formula; space group; system; expt.; functional; remark; result
YTa7O19 (yttrium heptatantalate); P-6c2, No. 188; -; -; DFT-PBEsol; -; cell volume per atom 12.2 A^3/atom
In5GaAs3Sb3; Pmm2; -; -; DFT (r2SCAN); -; cell volume per atom 30.8 A^3/atom
NaLiRu2S6; C2, No. 5; -; -; DFT (r2SCAN); -; heat of formation -0.62 eV per atom
LuFeSi; P4/nmm, No. 129; -; -; hybrid DFT (HSE06); -; cell volume per atom 16.6 A^3/atom
VPt3S3Se5; P3m1, No. 156; -; -; PBEsol+DMFT; -; "largest persistent d-electron local moment in the paramagnet 1.319 Bohr magnetons; max. instantaneous d moment 2.135 Bohr magnetons; quasiparticle mass enhancement 1/Z 2.151"
V2Au; C2/m; +1% biaxial strain in the (100) plane, other dimensions held; -; SevenNet-0 (machine-learned potential); -; "strain-induced change in total energy 3.291 meV atom⁻¹; mean biaxial stress (tension positive) 3.406 GPa"
RbTlZn2Sb2; P-3m1, No. 164; -; -; DFT-PBEsol; -; incompressibility 31 GPa
Bi2GeO5; Cmc21, No. 36; -1% biaxial strain in the (100) plane; unstrained Bi2GeO5 (Cmc21): volume = 14.46 Å³/atom (diffraction); DFT (r2SCAN); -; cell volume per atom 14.5 A^3/atom
NbW; P4/nmm, No. 129; -; -; vdW-DF3-opt2; -; density of states within about 0.4 eV of the Fermi energy 0.658 states/eV per atom
Zr3Pd2PtIn3; P-62m, No. 189; -; -; DFT-PBEsol; -; "density of states within about 0.2 eV of the Fermi energy 0.471 states/eV per atom; Hill-averaged shear modulus GH 52.59 GPa; E_Hill 140.4 GPa; C11 227.7 GPa; C12 99.90 GPa; C13 125.8 GPa"
PtWTe4; R-3m, No. 166; -; -; rev-vdW-DF2; -; heat of formation -0.03 eV per atom
HfTa4C3N; Cm, No. 8; +0.5% uniaxial strain along [100]; -; DFT (r2SCAN); -; computed energy band gap 0.00 eV
Ir3GaC; Pm-3m, No. 221; -; -; hybrid DFT (HSE06); -; computed energy band gap 0.00 eV
RbAs4N3O6; P6/mmm; -; -; DD-r²SCANH; -; "strong optical absorption onset E_onset at 10 μm⁻¹ 6.120 eV; optical reflectivity at a wavelength of 589 nm 8.513 %; refractive index n (λ = 589 nm) 1.824; Im(ñ) at 589 nm 0.000; refractive index n (λ = 193 nm) 2.398; Im(ñ) at 193 nm 0.658"
AgCuZn4; C2/m, No. 12; -4.5% biaxial strain in the (100) plane, other dimensions held; -; DFT (r2SCAN); -; "mean nearest-neighbour (NN) spacing 2.534 Å; minimum first-shell distance around Zn 2.505 Å; maximum first-shell bond length around zinc 2.910 Å"
Nb2Ag; Fmmm, No. 69; -; -; r²SCAN+rVV10; -; heat of formation 0.09 eV per atom
Pb2HgSSe2; Cmc21, No. 36; -; -; TASK; -; computed energy band gap 0.87 eV
Ba2LaNbO6; C2/m, No. 12; -; -; HSE06+BSE; doubtful; "Eb^exc of the direct-exciton ground state 0.628 eV; real part of the complex refractive index at 589 nm with excitonic effects 2.232"
InAuSn; I4/mmm; -; -; DFT-PBEsol; -; heat of formation -0.10 eV per atom
RaCrSeO6; P312, No. 149; at 6 GPa; -; DFT (r2SCAN); -; "density of states within about 0.2 eV of the Fermi energy 0.463 states/eV per atom; spin polarization P close to the Fermi level 100 %; maximum site-projected spin moment 2.075 Bohr magnetons"
CaCoPd2Ga4; R-3m, No. 166; -; -; PBEsol+DMFT; -; "largest persistent d-electron local moment in the paramagnet 0.467 Bohr magnetons; max. instantaneous d moment 1.438 Bohr magnetons; quasiparticle mass enhancement 1/Z 1.412"
A-type neodymium(III) oxide; -; -; band gap = 4.4 eV; DFT-PBEsol; doubtful: the run may have ended in a false, metastable or unconverged electronic or spin state; computed energy band gap 0.00 eV
Ca2MgSi2O7; P-421m; -; -; DD-PBE0; -; "computed smallest direct gap 8.371 eV; optical transition energy (median) 15.10 eV"
PtGe (platinum monogermanide); P-6m2, No. 187; -; PtGe (Pnma): volume = 16.08 Å³/atom (diffraction); WC; doubtful: it relaxed to a cell whose proportions differ from the given one's by over 8%; cell volume per atom 17.5 A^3/atom
Li2O (lithium oxide); Pnma, No. 62; -1.5% biaxial strain in the (100) plane; -; rigid-ion Morse (force field); -; "strain-induced change in total energy 2.485 meV atom⁻¹; mean biaxial stress (tension positive) -3.539 GPa"
NaC; Fm-3m; -; Na2C2 (I41/acd): formation enthalpy = 17.18 kJ/mol, or 0.04451 eV/atom (298 K); PET-OMat-S (machine-learned potential); -; heat of formation 2.39 eV per atom
rutile hafnia; P42/mnm, No. 136; -; HfO2 (P21/c): volume = 11.53 Å³/atom (diffraction); SCAN; -; cell volume per atom 12.3 A^3/atom
SnBr2I2; C2/c, No. 15; at 1.5 GPa; -; r²SCAN+D3(BJ); doubtful; electron band mass 1.53 m_0
CuAl2O4; P-42m; -; -; MACE-MPA-0 (machine-learned potential); -; incompressibility 103 GPa
MgPd6Ga; P4/mmm, No. 123; -; -; hybrid DFT (HSE06); -; heat of formation -0.59 eV per atom
Cu4Zn3; Immm; -; -; PET-OMAD-S (machine-learned potential); -; cell volume per atom 12.1 A^3/atom
Sc6WO12; R-3, No. 148; -1.2% biaxial strain in the (0001) plane; -; DSH; -; computed energy band gap 5.50 eV